[r2SCAN, harmonic] Ti3Al2O (P4132): lowest zone-centre optical mode frequency calculated with r2SCAN (negative if imaginary) = 175 cm-1, highest q = 0 phonon frequency from the analytic part of the r2SCAN dynamical matrix = 463 cm-1, r2SCAN minimum phonon frequency ω_min over cell-doubling modes (< 0 if imaginary) = 116 cm-1, wavenumber of the largest imaginary mode at the r²SCAN level (written as negative, 0 if absent) = 0 cm-1, upper limit of the r2SCAN phonon spectrum = 463 cm-1, average phonon frequency (r2SCAN) = 296 cm-1
[r2SCAN, harmonic] MgHg3Te4 (#215): lowest zone-centre optical mode frequency calculated with r2SCAN (negative if imaginary) = 15 cm-1, highest q = 0 phonon frequency from the analytic part of the r2SCAN dynamical matrix = 242 cm-1, r2SCAN minimum phonon frequency ω_min over cell-doubling modes (< 0 if imaginary) = 18 cm-1, wavenumber of the largest imaginary mode at the r²SCAN level (written as negative, 0 if absent) = 0 cm-1, upper limit of the r2SCAN phonon spectrum = 251 cm-1, average phonon frequency (r2SCAN) = 100 cm-1
[harmonic phonons (r2SCAN, with PBEsol+U's Born charges)] perovskite TlMnF3, element: Tl: lowest zone-centre optical mode frequency calculated with r2SCAN (negative if imaginary) = 59 cm-1, highest q = 0 phonon frequency from the analytic part of the r2SCAN dynamical matrix = 373 cm-1, r2SCAN minimum phonon frequency ω_min over cell-doubling modes (< 0 if imaginary) = 37 cm-1, wavenumber of the largest imaginary mode at the r²SCAN level (written as negative, 0 if absent) = 0 cm-1, upper limit of the r2SCAN phonon spectrum = 472 cm-1, average phonon frequency (r2SCAN) = 176 cm-1
[r2SCAN, harmonic] Zn4Ga2O7 (#194): lowest zone-centre optical mode frequency calculated with r2SCAN (negative if imaginary) = 25 cm-1, highest q = 0 phonon frequency from the analytic part of the r2SCAN dynamical matrix = 670 cm-1, r2SCAN minimum phonon frequency ω_min over cell-doubling modes (< 0 if imaginary) = 14 cm-1, wavenumber of the largest imaginary mode at the r²SCAN level (written as negative, 0 if absent) = 0 cm-1, upper limit of the r2SCAN phonon spectrum = 745 cm-1, average phonon frequency (r2SCAN) = 342 cm-1
[r2SCAN, harmonic] Cr4GaAlC2 (#187): lowest zone-centre optical mode frequency calculated with r2SCAN (negative if imaginary) = 92 cm-1, highest q = 0 phonon frequency from the analytic part of the r2SCAN dynamical matrix = 659 cm-1, r2SCAN minimum phonon frequency ω_min over cell-doubling modes (< 0 if imaginary) = 52 cm-1, wavenumber of the largest imaginary mode at the r²SCAN level (written as negative, 0 if absent) = 0 cm-1, upper limit of the r2SCAN phonon spectrum = 695 cm-1, average phonon frequency (r2SCAN) = 339 cm-1
[r2SCAN, harmonic] Sc3PtZn2 (P-3m1), element: Pt: lowest zone-centre optical mode frequency calculated with r2SCAN (negative if imaginary) = 64 cm-1, highest q = 0 phonon frequency from the analytic part of the r2SCAN dynamical matrix = 250 cm-1, r2SCAN minimum phonon frequency ω_min over cell-doubling modes (< 0 if imaginary) = 27 cm-1, wavenumber of the largest imaginary mode at the r²SCAN level (written as negative, 0 if absent) = 0 cm-1, upper limit of the r2SCAN phonon spectrum = 272 cm-1, average phonon frequency (r2SCAN) = 151 cm-1
[r2SCAN, harmonic] Pb3GeO8 (Immm): lowest zone-centre optical mode frequency calculated with r2SCAN (negative if imaginary) = 48 cm-1, highest q = 0 phonon frequency from the analytic part of the r2SCAN dynamical matrix = 695 cm-1, r2SCAN minimum phonon frequency ω_min over cell-doubling modes (< 0 if imaginary) = 30 cm-1, wavenumber of the largest imaginary mode at the r²SCAN level (written as negative, 0 if absent) = 0 cm-1, upper limit of the r2SCAN phonon spectrum = 710 cm-1, average phonon frequency (r2SCAN) = 325 cm-1
[r2SCAN, harmonic] Ba2IrO3 (#71): lowest zone-centre optical mode frequency calculated with r2SCAN (negative if imaginary) = 83 cm-1, highest q = 0 phonon frequency from the analytic part of the r2SCAN dynamical matrix = 695 cm-1, r2SCAN minimum phonon frequency ω_min over cell-doubling modes (< 0 if imaginary) = 46 cm-1, wavenumber of the largest imaginary mode at the r²SCAN level (written as negative, 0 if absent) = 0 cm-1, upper limit of the r2SCAN phonon spectrum = 791 cm-1, average phonon frequency (r2SCAN) = 244 cm-1
[r2SCAN, harmonic] Sc3Ge4 (#63): lowest zone-centre optical mode frequency calculated with r2SCAN (negative if imaginary) = 65 cm-1, highest q = 0 phonon frequency from the analytic part of the r2SCAN dynamical matrix = 276 cm-1, r2SCAN minimum phonon frequency ω_min over cell-doubling modes (< 0 if imaginary) = -30 cm-1, wavenumber of the largest imaginary mode at the r²SCAN level (written as negative, 0 if absent) = -30 cm-1, upper limit of the r2SCAN phonon spectrum = 276 cm-1
[r2SCAN+rVV10, harmonic] In2BiAs (#122): lowest zone-centre optical mode frequency calculated with r2SCAN (negative if imaginary) = 31 cm-1, highest q = 0 phonon frequency from the analytic part of the r2SCAN dynamical matrix = 212 cm-1, r2SCAN minimum phonon frequency ω_min over cell-doubling modes (< 0 if imaginary) = 28 cm-1, wavenumber of the largest imaginary mode at the r²SCAN level (written as negative, 0 if absent) = 0 cm-1, upper limit of the r2SCAN phonon spectrum = 214 cm-1, average phonon frequency (r2SCAN) = 119 cm-1
[r2SCAN, harmonic] V6CoNi (Pm-3): lowest zone-centre optical mode frequency calculated with r2SCAN (negative if imaginary) = 167 cm-1, highest q = 0 phonon frequency from the analytic part of the r2SCAN dynamical matrix = 361 cm-1, r2SCAN minimum phonon frequency ω_min over cell-doubling modes (< 0 if imaginary) = 112 cm-1, wavenumber of the largest imaginary mode at the r²SCAN level (written as negative, 0 if absent) = 0 cm-1, upper limit of the r2SCAN phonon spectrum = 361 cm-1, average phonon frequency (r2SCAN) = 224 cm-1
[r2SCAN, harmonic] MgIn2N2 (#166): lowest zone-centre optical mode frequency calculated with r2SCAN (negative if imaginary) = 78 cm-1, highest q = 0 phonon frequency from the analytic part of the r2SCAN dynamical matrix = 539 cm-1, r2SCAN minimum phonon frequency ω_min over cell-doubling modes (< 0 if imaginary) = 43 cm-1, wavenumber of the largest imaginary mode at the r²SCAN level (written as negative, 0 if absent) = 0 cm-1, upper limit of the r2SCAN phonon spectrum = 570 cm-1, average phonon frequency (r2SCAN) = 287 cm-1
[r2SCAN+rVV10, harmonic] rock salt CdS: lowest zone-centre optical mode frequency calculated with r2SCAN (negative if imaginary) = 149 cm-1, highest q = 0 phonon frequency from the analytic part of the r2SCAN dynamical matrix = 149 cm-1, r2SCAN minimum phonon frequency ω_min over cell-doubling modes (< 0 if imaginary) = 58 cm-1, wavenumber of the largest imaginary mode at the r²SCAN level (written as negative, 0 if absent) = 0 cm-1, upper limit of the r2SCAN phonon spectrum = 283 cm-1, average phonon frequency (r2SCAN) = 147 cm-1 [expt.: CdS (F-43m): highest zone-centre phonon = 246 cm⁻¹ (film, 4.1 nm, 100 K, in situ resonant Raman)]
[r2SCAN, harmonic] La2Hg3Sn3 (#47): lowest zone-centre optical mode frequency calculated with r2SCAN (negative if imaginary) = 29 cm-1, highest q = 0 phonon frequency from the analytic part of the r2SCAN dynamical matrix = 142 cm-1, r2SCAN minimum phonon frequency ω_min over cell-doubling modes (< 0 if imaginary) = -17 cm-1, wavenumber of the largest imaginary mode at the r²SCAN level (written as negative, 0 if absent) = -17 cm-1, upper limit of the r2SCAN phonon spectrum = 151 cm-1
[r2SCAN+rVV10, harmonic] In5As3Se3 (#25): lowest zone-centre optical mode frequency calculated with r2SCAN (negative if imaginary) = 30 cm-1, highest q = 0 phonon frequency from the analytic part of the r2SCAN dynamical matrix = 242 cm-1, r2SCAN minimum phonon frequency ω_min over cell-doubling modes (< 0 if imaginary) = 10 cm-1, wavenumber of the largest imaginary mode at the r²SCAN level (written as negative, 0 if absent) = 0 cm-1, upper limit of the r2SCAN phonon spectrum = 248 cm-1, average phonon frequency (r2SCAN) = 140 cm-1
[r2SCAN, harmonic] Ba3In2O5F2 (I4/mmm): lowest zone-centre optical mode frequency calculated with r2SCAN (negative if imaginary) = 51 cm-1, highest q = 0 phonon frequency from the analytic part of the r2SCAN dynamical matrix = 683 cm-1, r2SCAN minimum phonon frequency ω_min over cell-doubling modes (< 0 if imaginary) = -53 cm-1, wavenumber of the largest imaginary mode at the r²SCAN level (written as negative, 0 if absent) = -53 cm-1, upper limit of the r2SCAN phonon spectrum = 705 cm-1